Q: What does GGA-PBEsol give for Cu3Au-type Pt3In?
A: The average volume per atom is 15.8 Å^3/atom.
Experiment gives it a volume of 15.86 Å³/atom (diffraction).

Task: estimate the PET-OMAD-S (machine-learned potential) result for tetragonal zirconium dioxide (under biaxial strain of +1% in the (110) plane).
Answer: average volume per atom 11.3 Å^3/atom
In the lab, unstrained ZrO2 (P42/nmc) shows a volume of 11.16 Å³/atom (diffraction).

Q: What does MACE-MPA-0 (machine-learned potential) give for 24R-silicon carbide (under biaxial strain of +2.4% in the (0001) plane)?
A: The average volume per atom is 11.0 Å^3/atom.
Measurements on unstrained SiC (24-layer polytype, R3m) find a volume of 10.37 Å³/atom (diffraction).

Task: estimate the r²SCAN result for InY2AlN4 in #115.
Answer: average volume per atom 14.9 Å^3/atom

Q: What does PET-MAD-S 1.6 (machine-learned potential) give for Pd3Nb2Se8 in #55 (under biaxial strain of -2% in the (001) plane)?
A: The average volume per atom is 23.0 Å^3/atom.

Q: What does MACE-MPA-0 (machine-learned potential) give for PbMnS3 in #186?
A: The average volume per atom is 20.4 Å^3/atom.

Task: estimate the rigid-ion Morse (force field) result for MgZn4O5 in R3m (-2% biaxial strain in the (10-10) plane).
Answer: average volume per atom 11.5 Å^3/atom

Task: estimate the r2SCAN+D3(BJ) result for TaNb3S7Te in #8.
Answer: average volume per atom 20.5 Å^3/atom

Q: What does r²SCAN give for KSbCuO3 in #44?
A: The average volume per atom is 14.0 Å^3/atom.

Q: What does GGA-PBEsol give for antiperovskite Mn3GaC in Pm-3m (spins alternating (111) planes)?
A: The average volume per atom is 10.7 Å^3/atom.
Experimentally, Mn3GaC (Pm-3m) has a volume of 11.83 Å³/atom (diffraction).

Task: estimate the GGA-PBEsol result for Ti2HfCN2 in #44 (under uniaxial strain of -0.5% in the [100] direction).
Answer: average volume per atom 10.3 Å^3/atom

Q: What does GGA-PBE give for ScFe3Pt3P4 in #38 (FM)?
A: The average volume per atom is 13.5 Å^3/atom.